First-principles data

Formula  Symmetry  System  Functional  Remark  Result  measured
Ag2CdSnSeS3  Pm  -  DFT-r2SCAN  -  density ρ 5.025 g cm⁻³; average nearest-neighbor distance ⟨dNN⟩ 2.493 angstrom; a 6.805 angstrom; lattice parameter b 4.085 angstrom; c 7.395 angstrom; lattice angle β of the conventional cell 90.75 degrees  -
Pd2Ag2Al  Fmmm  -  DFT-HSE06  -  atomic volume 15.7 Å³ per atom  -
Mo₂BSn  P6₃/mmc  -  DFT-PBEsol  -  N(E) within ~0.2 eV of EF 0.662 states/eV per atom; Hill shear modulus 91.06 GPa; Young's modulus (Voigt–Reuss–Hill average) 235.0 GPa; c11 278.9 GPa; c12 124.4 GPa; c13 142.7 GPa  -
TiVMoPt  F4̄3m  -  SG4  -  bulk elastic modulus 231 GPa  -
Cu₃Si₂  R3̄m  -  PET-OMAD-S (machine-learned potential)  -  formation energy per atom 0.02 eV per atom  -
Zr₃Ga  Pm3̄n  in the unit cell of Ti₃Ga  DFT-r2SCAN  -  N(E) within ~0.2 eV of EF 0.970 states/eV per atom  -
SnV₃C₂Ge₂  Pmm2  -  DFT-r2SCAN  doubtful  formation energy per atom 0.38 eV per atom  -
V₄Se₄Br₃Cl  Cm  -  rVV10  -  bulk elastic modulus 33 GPa  -
CdSO₄  Cmcm  -  PET-MAD-S 1.6 (machine-learned potential)  -  atomic volume 12.2 Å³ per atom  CdSO4 (Pmn21): volume 12.12 Å³/atom (diffraction)
Ti3Se2S4  C2/m  -  vdW-DF3-opt2  -  N(E) within ~0.4 eV of EF 0.307 states/eV per atom; Hill shear modulus 29.58 GPa; Young's modulus (Voigt–Reuss–Hill average) 71.29 GPa; highest phonon frequency at q = 0 for the cell used in the calculation 355.9 cm⁻¹; Hill-averaged Poisson ratio 0.205  -
MgHgS2  Cm  -  N12  -  hole conductivity effective mass (directional harmonic mean) 0.499 m_0  -
TiPtZnIn  F4̄3m  -  DFT-r2SCAN  -  atomic volume 16.5 Å³ per atom  -